1. trigonal TlAgSe2 (thallium silver selenide) (P-31m): SCAN ΔH_f 0.10 eV atom⁻¹
2. tetragonal Nd4InSbS9 (P43212): RPBE mean atomic volume 25.6 A^3/atom; vs observed: volume 23.53 Å³/atom (293 K, diffraction)
3. TlAsS2 (P21/c): HSE06 hybrid DFT mean atomic volume 28.4 A^3/atom; vs observed: volume 25.61 Å³/atom (diffraction)
4. triclinic TlInP2Se6 (P-1), based on the r²SCAN-rVV10 crystal structure: G₀W₀@r2SCAN theoretical E_g^dir 2.60 eV
5. rock salt ZrN: revTPSS second-order elastic constant C33 573 GPa, second-order elastic constant C44 117 GPa, second-order elastic constant C66 117 GPa; vs observed: C44 138 GPa (rock salt)
6. B1 KF: rev-vdW-DF2 ΔH_f -2.85 eV atom⁻¹; vs observed: formation enthalpy -134.46 kcal/mol (rock-salt)
7. brucite Mg(OH)2 (P-3m1): revPBE mean atomic volume 10.4 A^3/atom; vs observed: volume 8.20 Å³/atom (diffraction)
8. rock salt ThC (Fm-3m): r2SCAN+D4 mean atomic volume 19.1 A^3/atom
9. orthorhombic Mo2BC (Cmcm): r2SCANh lattice parameter a 3.090 Å, cell parameter along the b axis 17.354 Å, length of lattice vector c 3.053 Å
10. hcp Ho: r2SCAN+rVV10 B_0 44 GPa; vs observed: bulk modulus 39.7 GPa (298 K)
11. antifluorite Rb2S: r2SCAN+rVV10 lattice parameter a 7.707 Å; vs observed: a = 7.65 Å (antifluorite)
12. A15 Nb3Al (Pm-3n): MS2 longitudinal wave velocity v_l 5.41 km/s, transverse sound velocity v_t 2.13 km/s, Debye temp. 262 K; vs observed: longitudinal speed of sound 5.76 km/s (polycrystal, 300 K), Debye temperature 280 K (calorimetric)
13. Fe2CoGa (F-43m): HSE06 hybrid DFT (remark: in its own antiferromagnetic order) net spin moment 0.00 μB per atom; vs observed: Fe2CoGa (L2_1, Fm-3m): saturation moment per atom 1.27 μB
14. NbS2Cl2 (C2/m): DFT-LDA lattice parameter a 6.093 Å, cell parameter along the b axis 10.973 Å, length of lattice vector c 6.425 Å, unit cell parameter beta 109.10 °; vs observed: a = 6.278, b = 11.091, c = 6.693 Å (crystal structure determination, on the paper's own axes)
15. O'3-NaNiO2 (C2/m): revPBE (remark: in its own antiferromagnetic order) net spin moment 0.00 μB per atom
16. tetragonal RuO2 (ruthenium oxide) (P42/mnm): vdW-DF3-opt2 lattice parameter a 4.487 Å, length of lattice vector c 3.116 Å; vs observed: a = 4.51, c = 3.11 Å (tetragonal)